{"compound": "Gd4As3", "space_group": "I-43d", "method": "r2SCAN+rVV10", "K0 [GPa]": 80}
{"compound": "zirconium tantalum carbide Zr2TaC3", "space_group": "No. 139", "system": "Ge at infinite dilution", "method": "r2SCAN", "enthalpy of solution of Ge substituting for C [eV]": 1.89, "E_sol(Ge_C) at the solubility limit [eV]": 2.60, "volume change per Ge atom substituting for C [Å^3]": 12.8}
{"compound": "Sr14Sn3As12", "space_group": "R3", "system": "gap: HSE06, wavelength: 589, thickness: 500", "method": "r2SCAN", "calculated Kane parameter Ep for the transition across the lowest direct bandgap [eV]": 0.10}
{"compound": "Bi4O7", "space_group": "P-1", "method": "r2SCAN", "volume per atom [Å³ per atom]": 15.7, "experimental value": "volume = 15.47 Å³/atom (diffraction)"}
{"compound": "scandium titanium arsenide ScTiAs", "space_group": "No. 129", "method": "r2SCAN", "average surface energy of the equilibrium crystal shape [J/m2]": 1.44, "percentage area of the main crystallographic form in the equilibrium habit [%]": 38, "ECS flatness": 1.179, "particle elongation (Gibbs–Wulff construction)": 1, "equilibrium crystal shape (ECS) sphericity Ψ": 0.93, "energy of formation of a 5 nm nanocrystal [eV atom⁻¹]": -0.914}
{"compound": "titanium chromium carbide Ti2Cr2C3", "space_group": "No. 12", "method": "r2SCAN", "maximum atomic magnetic moment μ_max [μB]": 1.11, "magnetic polarization J [T]": 0.00, "absolute spin polarisation at the Fermi level [%]": 0.00, "energetic preference for ferromagnetism over the lowest-lying alternative ordering [meV per magnetic atom]": -30}
{"compound": "iron titanium telluride FeTiTe", "space_group": "No. 216", "method": "r2SCAN", "volume per atom [Å³ per atom]": 16.6}
{"compound": "Sr5Tl3 intermetallic", "space_group": "No. 140", "system": "(103) slab", "method": "r2SCAN+rVV10", "surface energy γ [J/m2]": 0.60}
{"compound": "rock-salt calcium polonide", "method": "HSE06", "Nv*K* for holes (HSE06)": 1.6, "smallest principal hole effective mass (HSE06) [m0]": 0.35, "HSE06-calculated hole mass mh along the highest-mass direction [m0]": 0.35, "minimum vertical separation between the two highest valence bands near the VBM (HSE06) [eV]": 0.00, "assured p-type complexity factor at the HSE06 level": 1.6, "assured DOS mass md* for holes from HSE06 [m0]": 0.47}
{"compound": "Zr6ON2", "space_group": "Pnnm", "method": "r2SCAN", "rigidity modulus [GPa]": 93, "Young's modulus [GPa]": 234}
{"compound": "MoRu4Al3", "space_group": "P4/mmm", "system": "(100) surface", "method": "the study of adsorption in HSE06 (starting from r2SCAN's structures)", "DFT-HSE06 adsorption energy of atomic hydrogen [eV]": -0.87, "HSE06 adsorption energy of CO [eV]": -2.305, "difference in adsorption energy (H minus CO) at the HSE06 level [eV]": 1.44}
{"compound": "Sr2Rh3Ga9 intermetallic", "space_group": "No. 15", "method": "r2SCAN", "volume per atom [Å³ per atom]": 17.6}
{"compound": "scandium indium titanium sulfide Sc15In16TiS48", "space_group": "No. 1", "method": "HSE06+D3", "mass per unit volume [g/cm^3]": 3.83, "E_hull (compound itself excluded from the hull) [meV per atom]": 53}
{"compound": "scheelite-type sodium perrhenate", "system": "gap: HSE06", "method": "the Bethe-Salpeter equation (on r2SCAN's bands, from HSE06's gap)", "first bright exciton energy (based on the HSE06 gap) [eV]": 3.30}
{"compound": "half-Heusler lithium zinc arsenide", "method": "HSE06", "calculated lowest direct bandgap [eV]": 1.59, "experimental value": "band gap = 1.51 eV"}
{"compound": "matlockite-type strontium fluorochloride", "space_group": "No. 129", "method": "r2SCAN", "stabilisation energy of the self-trapped hole relative to the delocalised hole [eV]": 1.188, "depth of the in-gap state of the self-trapped hole [eV]": 2.98}